C11H13NO [P21] was studied in r2SCAN+rVV10, where its gap slope with pressure equals -80.3 meV/GPa, its calculated gap slope with log volume equals 0.94 eV, its calculated least direct gap slope with log volume equals 0.90 eV and its hydrostatic bulk modulus equals 11.7 GPa.

Within DFT (r2SCAN), CaMn₂P₂ [I4/mmm] is found to have a gap slope with pressure of -47.5 meV/GPa, a calculated gap slope with log volume of 2.44 eV, a log moment slope with log volume of 0.52 and a hydrostatic bulk modulus of 51.3 GPa.

Within DFT (r2SCAN), F₆Rb₂Tc [P3̄m1] is found to have a gap slope with pressure of -14.8 meV/GPa, a calculated gap slope with log volume of 0.43 eV, a calculated least direct gap slope with log volume of 0.32 eV, a log moment slope with log volume of 0.01 and a hydrostatic bulk modulus of 29.4 GPa.

C12H16B2CaO6 [P-1] was studied in r2SCAN+rVV10, where its gap slope with pressure equals -97.3 meV/GPa, its calculated gap slope with log volume equals 1.57 eV, its calculated least direct gap slope with log volume equals 1.13 eV and its hydrostatic bulk modulus equals 16.2 GPa.

MoO₄P [Cmcm] was studied in r2SCAN+U, where its gap slope with pressure equals 23.8 meV/GPa, its calculated gap slope with log volume equals -2.52 eV, its calculated least direct gap slope with log volume equals -2.52 eV, its log moment slope with log volume equals 0.12 and its hydrostatic bulk modulus equals 106 GPa.

C₈H₉F₂N₃O₄ [P2₁] was studied in r2SCAN+rVV10, where its gap slope with pressure equals -61.8 meV/GPa, its calculated gap slope with log volume equals 1.02 eV, its calculated least direct gap slope with log volume equals 1.02 eV and its hydrostatic bulk modulus equals 16.5 GPa.

Within r2SCAN+U, LaCoF7 [P21/c] is found to have a gap slope with pressure of 2.9 meV/GPa, a calculated gap slope with log volume of -0.11 eV, a calculated least direct gap slope with log volume of -0.11 eV, a log moment slope with log volume of 0.22 and a hydrostatic bulk modulus of 36.5 GPa.

Within DFT (r2SCAN), Li₈N₂Se [I4₁md] is found to have a gap slope with pressure of 69.4 meV/GPa, a calculated gap slope with log volume of -3.66 eV, a calculated least direct gap slope with log volume of -3.66 eV and a hydrostatic bulk modulus of 52.8 GPa.

Within r2SCAN+rVV10, SrI₂ (strontium iodide) [Pnma] is found to have a gap slope with pressure of -109 meV/GPa, a calculated gap slope with log volume of 2.05 eV, a calculated least direct gap slope with log volume of 2.05 eV and a hydrostatic bulk modulus of 18.8 GPa.

Within DFT (r2SCAN), H₄La₂Se [R3̄m] is found to have a gap slope with pressure of 2.2 meV/GPa, a calculated gap slope with log volume of -0.16 eV, a calculated least direct gap slope with log volume of -0.16 eV and a hydrostatic bulk modulus of 71.3 GPa.

Measurements on Ho2O3 (Ia-3) find a bulk modulus of 155 GPa (powder, equation of state). Within DFT (r2SCAN), B-holmium oxide (remark: 4f levels left out) is found to have a gap slope with pressure of 11.8 meV/GPa, a calculated gap slope with log volume of -1.92 eV, a calculated least direct gap slope with log volume of -1.73 eV and a hydrostatic bulk modulus of 162 GPa.

Within DFT (r2SCAN), CaCuFS [P4/nmm] is found to have a gap slope with pressure of 63.8 meV/GPa, a calculated gap slope with log volume of -5.25 eV, a calculated least direct gap slope with log volume of -5.25 eV and a hydrostatic bulk modulus of 82.3 GPa.